{"formula": "SrCaVO4", "sg": "I4mm, #107", "xc": "DFT (PBE)", "electronic density of states near the Fermi level (within about 0.2 eV) [states/eV per atom]": 0.310, "spin polarization near the Fermi level [%]": 82.66, "maximum site-projected spin moment [Bohr magnetons]": 0.763}
{"formula": "SiGe", "sg": "R-3m, #166", "case": "biaxially strained by +1.5% in the (0001) plane", "xc": "PW91", "ΔE vs. the undeformed cell [meV/atom]": 5.390, "average in-plane normal stress (+ tensile, − compressive) [GPa]": 2.568}
{"formula": "InGaS2", "case": "sheet, -1% biaxial strain in its plane", "xc": "HSEsol", "remark": "doubtful", "electron affinity χ [eV]": 3.99}
{"formula": "Pt8Ge3Si5", "sg": "Pm", "case": "+1% biaxial strain in the (001) plane, other dimensions held", "xc": "DFT (PBE)", "electronic density of states near the Fermi level (within about 0.4 eV) [states/eV per atom]": 0.256}
{"formula": "rock-salt InN", "sg": "Fm-3m, #225", "lab value": "InN (P63mc): formation enthalpy -4.8 kcal/mol (298 K)", "xc": "r2SCAN meta-GGA", "ΔHf [eV/atom]": 0.08}
{"formula": "GeSnO4", "sg": "Cmmm, #65", "xc": "DFT (PBE)", "calculated bandgap [eV]": 0.70}
{"formula": "CoFe", "sg": "Pm-3m, #221", "case": "+3% uniaxial deformation along [111]", "xc": "MACE-MPA-0 (machine-learned potential)", "ΔE vs. the undeformed cell [meV/atom]": 10.85, "uniaxial stress (tension positive) [GPa]": 9.698}
{"formula": "InAlO3", "sg": "R3", "xc": "PBE+D4", "CBM effective mass [m0]": 0.26}
{"formula": "HfSe2", "case": "2D sheet", "xc": "DFT (PBE)", "avg. NN distance rNN [Å]": 2.688, "thickness between the outermost atoms [Å]": 3.148, "lattice parameter a [Å]": 3.775, "average of the 3 shortest interatomic distances from the Se site [Å]": 2.688}
{"formula": "TaNbS4", "sg": "P-6m2, #187", "xc": "rVV10", "lattice parameter a [Å]": 3.368, "c lattice constant [Å]": 12.08, "density [g/cm³]": 5.624, "avg. NN distance rNN [Å]": 2.502, "minimum first-shell distance around Ta [Å]": 2.502, "first-shell Ta bond distance (max.) [Å]": 2.502}
{"formula": "BaCu2As2", "sg": "I4/mmm", "xc": "PET-OMat-S (machine-learned potential)", "V/N [A^3/atom]": 21.0}
{"formula": "InAl2GaSe6", "sg": "Cm, #8", "xc": "DFT (PBE)", "calculated bandgap [eV]": 0.51}
{"formula": "Ge7Si", "sg": "P3m1", "xc": "PET-MAD-S 1.6 (machine-learned potential)", "remark": "without LO-TO splitting", "top zone-centre optical mode [cm⁻¹]": 389}
{"formula": "LaHf2TaO8", "sg": "I-4, #82", "xc": "DFT (PBE)", "remark": "doubtful", "harmonic average of the effective mass of holes over crystal directions [m0]": 2.157}
{"formula": "AuZn3", "sg": "R-3m", "xc": "DFT (PBEsol)", "remark": "doubtful", "average Fermi velocity [10⁵ m/s]": 10.81}
{"formula": "Pt3In2", "sg": "P63/mmc, #194", "case": "-0.75% uniaxial deformation along [0001]", "xc": "PET-OMAD-S (machine-learned potential)", "V/N [A^3/atom]": 18.4}
{"formula": "Ga2AlN3", "sg": "Imm2, #44", "xc": "r2SCAN meta-GGA", "lowest q = 0 optical phonon frequency ν_opt (minus sign if imaginary) [cm⁻¹]": 180.3, "one-third of the trace of the high-frequency dielectric tensor": 5.005, "static refractive index n(0) averaged over directions": 2.237}
{"formula": "RbLiMgF4", "sg": "P4/mmm, #123", "case": "at a pressure of 2 GPa", "xc": "DFT (PBEsol)", "lattice parameter a [Å]": 3.853, "c lattice constant [Å]": 6.681, "density [g/cm³]": 3.225, "avg. NN distance rNN [Å]": 2.090, "minimum first-shell distance around Li [Å]": 1.927, "first-shell Li bond distance (max.) [Å]": 1.927}
{"formula": "WSSe", "sg": "P3m1, #156", "case": "biaxially strained by +1.6% in the (0001) plane", "xc": "rev-vdW-DF2", "harmonic average of the effective mass of holes over crystal directions [m0]": 0.823, "ΔE vs. the undeformed cell [meV/atom]": 7.724, "average in-plane normal stress (+ tensile, − compressive) [GPa]": 3.873}
{"formula": "monoclinic KO3Cl", "lab value": "highest zone-centre phonon 982 cm⁻¹ (Raman)", "xc": "DFT (PBEsol)", "remark": "without LO-TO splitting", "top zone-centre optical mode [cm⁻¹]": 936}
{"formula": "InBi", "sg": "P4/nmm, #129", "xc": "PBE+D3(BJ)", "C33 [GPa]": 47.55, "C44 [GPa]": 32.36}
{"formula": "fcc Ni", "lab value": "bulk modulus 177.3 GPa (fcc)", "xc": "DFT-LDA", "bulk elastic modulus [GPa]": 259}
{"formula": "B1 TaC", "xc": "AM05", "electronic density of states near the Fermi level (within about 0.2 eV) [states/eV per atom]": 0.308, "average Fermi velocity [10⁵ m/s]": 9.788}
{"formula": "RuNbO4", "sg": "Cmmm, #65", "xc": "MACE-MPA-0 (machine-learned potential)", "bulk elastic modulus [GPa]": 203}